formula; symmetry; case; method; result; lab value
cubic TlI; F-43m; -; DFT (LDA); mean atomic volume 53.8 Å^3/atom; TlI (Pm-3m): volume = 36.99 Å³/atom (diffraction)
orthorhombic Na3BiO4; Cmmm; -2.4% biaxial strain parallel to (001), zero out-of-plane strain; HSE06@PBE; calculated min. direct gap 2.554 eV; unstrained Na3BiO4 (monoclinic, P2/c): band gap = 2.61 eV (powder)
NaCl-type RbBr; -; under 3 GPa; revTPSS; electron effective mass 0.36 m0; -
PbTiS3; Pm-3m; at 1.5 GPa; DFT-PBEsol; mean atomic volume 20.4 Å^3/atom; -
orthorhombic ordered In0.5Ga0.5N; Pmc21; +1.5% axial strain in the [010] direction; PET-MAD-S 1.6 (machine-learned potential); "E_strain 2.028 meV/atom; uniaxial stress σ (positive in tension) 3.271 GPa"; -
cubic P2O3; Fd-3m; -; rev-vdW-DF2; "polycrystalline Poisson's ratio ν (Hill average) 0.246; speed of sound (longitudinal, polycrystalline) 2.645 km/s; isotropic aggregate VS 1.534 km/s; elastic Debye temperature θD 198.7 K"; -
PtCo2Ni; P3m1; -1.6% uniaxial strain along [1-100]; DFT-PBEsol; net spin moment 1.09 Bohr magnetons per atom; -
tetragonal BaMnPAs; I4/mmm; +1.6% (110) biaxial strain; PET-OMat-S (machine-learned potential); "E_strain 4.977 meV/atom; average in-plane stress (tensile positive) 2.160 GPa"; -